Simulation summary

We ran PBEsol+D3(BJ) on Al<sub>2</sub>CaC<sub>2</sub> [P-3m1, #164] and found that its calculated E<sub>g</sub>^dir is 1.816 eV.

When BeAg2TiSe4 [I-4] is calculated with DFT-r2SCAN, the cell volume per atom is 23.3 Å³ per atom.

When 3R-TaSe<sub>2</sub> is calculated with BEEF-vdW, the cell volume per atom is 24.0 Å³ per atom. Experimentally, TaSe2 (P63/mmc) has a volume of 21.75 Å³/atom (diffraction).

When TiRhAl2 [P4mm] is calculated with DFT-PBEsol, the lowest zone-center optical phonon frequency (negative if imaginary) is 177.5 cm^-1.

We ran DFT-HSE06 on half-Heusler BiNiSc and found that its calculated bandgap is 0.26 eV.

We ran PET-MAD-S 1.6+D3(BJ) (machine-learned potential) on AuPS<sub>2</sub> [Cm, #8] and found that its compression modulus is 35 GPa.

We ran SCAN+rVV10 on Li<sub>3</sub>SbS<sub>4</sub> [P-43m, #215] ((001) plane strained biaxially by -0.5%) and found that its calculated bandgap is 1.45 eV.

When Li2AlF5 [P4/mmm] is calculated with MS0, the calculated E<sub>g</sub>^dir is 6.711 eV.

We ran DFT-HSE06 on GaIn<sub>2</sub>N<sub>2</sub>As [P3m1, #156] and found that its lowest zone-center optical phonon frequency (negative if imaginary) is 60.35 cm^-1.

We ran r2SCAN+SOC on Al<sub>3</sub>Ga<sub>2</sub>InN<sub>6</sub> [P3m1, #156] and found that its E<sub>f</sub> is -0.98 eV per atom.

When CdPb<sub>4</sub>S<sub>3</sub>Se<sub>2</sub> [I4mm, #107] ((110) plane strained biaxially by +2.25%) is calculated with MACE-MPA-0 (machine-learned potential), the elastic strain energy is 8.441 meV atom⁻¹ and the half-trace of the in-plane stress tensor (compression negative) is 1.998 GPa.

When ZnLiKTe<sub>2</sub> [I-4m2, #119] is calculated with DFT-PBEsol, the cell volume per atom is 27.4 Å³ per atom.

When CuMoTi [P4/nmm, #129] is calculated with EAM (force field), the elastic tensor component C<sub>44</sub> is 82.61 GPa, the Hill-averaged Poisson ratio is 0.294, the longitudinal acoustic velocity (polycrystalline average) is 5.512 km/s, the v<sub>t</sub> (polycrystal) is 2.975 km/s and the Debye temperature Θ<sub>D</sub> from the average sound velocity is 399.4 K.

When ZnCuIrSr [R3m, #160] (-1.5% [1-100] uniaxial strain) is calculated with DFT-HSE06, the calculated bandgap is 0.00 eV.

When ordered K<sub>0.5</sub>Na<sub>0.5</sub>MgAs [P4mm, #99] is calculated with DFT (LDA), the calculated bandgap is 1.03 eV.

When Ru<sub>2</sub>Ir [I4/mmm, #139] (constrained to the IrPt<sub>2</sub> lattice) is calculated with optB88-vdW, the DOS within ~0.2 eV of E<sub>F</sub> is 1.159 states/eV per atom and the average electron speed at the Fermi level is 4.942 10⁵ m/s.

When CuWTi<sub>2</sub> [Fm-3m, #225] is calculated with DFT-r2SCAN, the DOS within ~0.2 eV of E<sub>F</sub> is 0.740 states/eV per atom, the average electron speed at the Fermi level is 3.785 10⁵ m/s, the polarization-averaged intraband plasma energy is 4.524 eV and the product of resistivity and electron mean free path, averaged over directions is 9.706 10⁻¹⁶ Ω m².

When Al<sub>2</sub>CO [I-42d, #122] is calculated with rMS-RPBEl, the cell volume per atom is 11.4 Å³ per atom.

We ran DFT-r2SCAN on Sr2ZrAlO6 [Fm-3m] and found that its cell volume per atom is 12.5 Å³ per atom.

We ran DFT-HSE06 on InAl3Sb4 [P3m1] (+3% biaxial strain in the (11-20) plane, other dimensions held) and found that its lowest zone-center optical phonon frequency (negative if imaginary) is 37.74 cm^-1.

When In<sub>2</sub>O<sub>3</sub> [P31c, #159] is calculated with DFT-PBEsol (remark: without LO-TO splitting), the highest-frequency Γ mode without LO–TO splitting is 627 cm^-1. When In2O3 (cubic bixbyite, Ia-3) is measured, the highest zone-centre phonon is 636.2 cm⁻¹ (single crystal, 10 K, Raman spectroscopy).

When NbBiO<sub>4</sub> [C2/c, #15] ((001) plane strained biaxially by +1%) is calculated with MACE-MPA-0 (machine-learned potential), the elastic strain energy is 1.105 meV atom⁻¹ and the half-trace of the in-plane stress tensor (compression negative) is 1.236 GPa.

We ran DFT-r2SCAN on Si4Ge3Sn [Cm] (-1% biaxial strain in the (001) plane) (remark: without LO-TO splitting) and found that its highest-frequency Γ mode without LO–TO splitting is 504 cm^-1.

When RuTi<sub>5</sub> [Cmmm, #65] (uniaxially strained by +3% along [100], zero transverse strain) is calculated with DFT-r2SCAN, the lowest zone-center optical phonon frequency (negative if imaginary) is 107.3 cm^-1.